NaTaO3 in R3c / GW (G0W0 from r2SCAN) / calculated energy band gap: 4.84 eV; vs measured: NaTaO3 (perovskite, Pnma): band gap = 4.0 eV (approximate)
TcAlSi in P4/nmm / HSE06 / calculated energy band gap: 1.36 eV
ScMo3B6 in Amm2 / r2SCAN / calculated energy band gap: 0.00 eV
hexagonal LiIO3 / r2SCAN+D4 / calculated energy band gap: 4.21 eV; vs measured: band gap = 4.37 eV (room-temperature experimental gap)
BiCuSe2 in R-3m / HSE06 / calculated energy band gap: 0.59 eV
YB6 in P4/mmm / r2SCAN / calculated energy band gap: 0.00 eV
Sr2SnO4 in Cmce / HSE06 / calculated energy band gap: 4.61 eV; vs measured: optical gap = 4.6 eV (roughly, at an unstated temperature, by optical absorption)
Sr2Ga2I in R-3m / r2SCAN / calculated energy band gap: 0.00 eV
CeIr2B2C in I4/mmm / r2SCAN / calculated energy band gap: 0.00 eV
Sr2MgTeO6 in I4/m / HSE06 / calculated energy band gap: 4.72 eV
LiZnAlO3 in C2/m / HSE06 / calculated energy band gap: 5.47 eV
CaSnSe2 in R-3m / HSE06 / calculated energy band gap: 1.45 eV
NaRhO2 in P63/mmc / r2SCAN / calculated energy band gap: 1.56 eV; vs measured: NaRhO2 (R-3m): band gap = 1.8 eV (298 K, UV-vis diffuse reflectance)
BaAuGaH4 in P63mc / HSE06 / calculated energy band gap: 2.38 eV
SrHgCl4 in I-42m / HSE06 / calculated energy band gap: 3.71 eV
CsRh2Cd4 in P4/mmm / r2SCAN / calculated energy band gap: 0.00 eV